DFT results

Calculations on ordered Si0.25Ge0.75 in No. 156 with rev-vdW-DF2 yield a V/N of 23.1 A^3/atom.
Calculations on BiSbSnTe4 in No. 160 with DFT (LDA) yield a V/N of 31.8 A^3/atom.
With PET-OMat-S (machine-learned potential), we obtain for MgCo6Si2Ge4 in P-6m2 a V/N of 12.8 A^3/atom.
Calculations on In2Sr in No. 194 with SevenNet-0 (machine-learned potential) yield a V/N of 30.6 A^3/atom.
Calculations on TiF2Br2 in Cmmm with PET-MAD-S 1.6+D3(BJ) (machine-learned potential) yield a V/N of 24.3 A^3/atom.
With AM05, we obtain for AlGaIn2Te4 in No. 23 a V/N of 29.4 A^3/atom.
Calculations on AlInN4Sc2 in No. 65 with DFT-PBE yield a V/N of 11.2 A^3/atom.
Calculations on ordered Sn0.25Si0.75 in No. 160 with DFT-PBE yield a V/N of 24.0 A^3/atom.
With CHGNet 0.3.0 (machine-learned potential), we obtain for Cu3Ni in No. 221 a V/N of 11.5 A^3/atom.
With DFT-PBEsol, we obtain for monoclinic OTi a V/N of 10.4 A^3/atom. As measured, OTi (C2/m) has a volume of 10.80 Å³/atom (diffraction).
With DFT-PBEsol, we obtain for zinc blende InN a V/N of 15.6 A^3/atom. Experimentally, InN (P63mc) has a volume of 15.39 Å³/atom (diffraction).
Calculations on Ge2ZrTiO8 in P2/m with DFT-PBEsol yield a V/N of 10.5 A^3/atom.
Calculations on A15 Nb3Sn in Pm-3n with DFT-PBE yield a V/N of 18.7 A^3/atom. In experiments on it, the volume is 18.64 Å³/atom (diffraction).
With DFT-PBE, we obtain for BaScAlB2O7 in R3 a V/N of 16.5 A^3/atom.
With PET-OMAD-S (machine-learned potential), we obtain for Al2CaSi2 in No. 164 a V/N of 20.6 A^3/atom. When it is measured, the volume is 21.11 Å³/atom (diffraction).
Calculations on C2SiW in No. 186 with DFT-PBE yield a V/N of 11.8 A^3/atom.
Calculations on ordered Ge0.2Si0.8C in No. 160 with PET-MAD-S 1.6+D3(BJ) (machine-learned potential) yield a V/N of 10.6 A^3/atom.
Calculations on O6Pb2TiZr in No. 38 with DFT-PBEsol yield a V/N of 13.5 A^3/atom.
With DFT-r2SCAN, we obtain for PdTe2 in No. 205 a V/N of 24.7 A^3/atom. In experiments on PdTe2 (P-3m1), the volume is 23.90 Å³/atom (113 K, diffraction).
Calculations on BaHfO6SrZr in No. 129 with DFT-PBEsol yield a V/N of 14.2 A^3/atom.
Calculations on ordered In0.75Ga0.25Bi in No. 121 with DFT-PBEsol yield a V/N of 28.4 A^3/atom.
With DFT (LDA), we obtain for Br5ClCu6 in No. 157 a V/N of 20.7 A^3/atom.
Calculations on Ag3W in No. 225 with DFT-PBEsol yield a V/N of 16.2 A^3/atom.
Calculations on CoW in No. 187 with DFT-PBEsol yield a V/N of 13.1 A^3/atom.